Calculated properties

When RbTbTe2 (R-3m) is calculated with r2SCAN, the lattice thermal conductivity κ_a at 300 K from r2SCAN BTE calculations is 2.66 W/(m K), the lattice contribution to the thermal conductivity along b at 300 K (Boltzmann transport, r2SCAN meta-GGA) is 2.66 W/(m K), the κ_L along c at 300 K (r2SCAN-BTE) is 1.62 W/(m K), the thermal-conductivity-weighted median phonon mean free path at 300 K from r2SCAN BTE calculations is 14.7 nm, the isotope-pure κ_ph at T = 300 K, averaged over directions (BTE, r2SCAN) is 2.34 W/(m K) and the 4-phonon to total scattering rate ratio for heat-carrying modes (phonon BTE, r2SCAN, 300 K) is 12.8 %.
When CrCa₅N₅ (C2/m) is calculated with r2SCAN+rVV10, the lattice thermal conductivity κ_a at 300 K from r2SCAN BTE calculations is 4.19 W/(m K), the lattice contribution to the thermal conductivity along b at 300 K (Boltzmann transport, r2SCAN meta-GGA) is 4.42 W/(m K), the κ_L along c at 300 K (r2SCAN-BTE) is 2.73 W/(m K), the thermal-conductivity-weighted median phonon mean free path at 300 K from r2SCAN BTE calculations is 40.2 nm, the isotope-pure κ_ph at T = 300 K, averaged over directions (BTE, r2SCAN) is 3.85 W/(m K) and the 4-phonon to total scattering rate ratio for heat-carrying modes (phonon BTE, r2SCAN, 300 K) is 5.7 %.
We ran r2SCAN on antifluorite Mg2Ge (Fm-3m) and found that its lattice thermal conductivity κ_a at 300 K from r2SCAN BTE calculations is 10.12 W/(m K), its lattice contribution to the thermal conductivity along b at 300 K (Boltzmann transport, r2SCAN meta-GGA) is 10.12 W/(m K), its κ_L along c at 300 K (r2SCAN-BTE) is 10.12 W/(m K), its thermal-conductivity-weighted median phonon mean free path at 300 K from r2SCAN BTE calculations is 14.6 nm, its isotope-pure κ_ph at T = 300 K, averaged over directions (BTE, r2SCAN) is 10.84 W/(m K) and its 4-phonon to total scattering rate ratio for heat-carrying modes (phonon BTE, r2SCAN, 300 K) is 8.0 %. In experiments on it, the thermal conductivity is 6.6 W/(m K) (antifluorite, lattice part) and the thermal conductivity is 9.3 W/(m K) (300 K).
When InAsO₄ (Cmcm) is calculated with r2SCAN, the lattice thermal conductivity κ_a at 300 K from r2SCAN BTE calculations is 13.12 W/(m K), the lattice contribution to the thermal conductivity along b at 300 K (Boltzmann transport, r2SCAN meta-GGA) is 7.16 W/(m K), the κ_L along c at 300 K (r2SCAN-BTE) is 9.74 W/(m K), the thermal-conductivity-weighted median phonon mean free path at 300 K from r2SCAN BTE calculations is 58.5 nm, the isotope-pure κ_ph at T = 300 K, averaged over directions (BTE, r2SCAN) is 10.01 W/(m K) and the 4-phonon to total scattering rate ratio for heat-carrying modes (phonon BTE, r2SCAN, 300 K) is 5.4 %.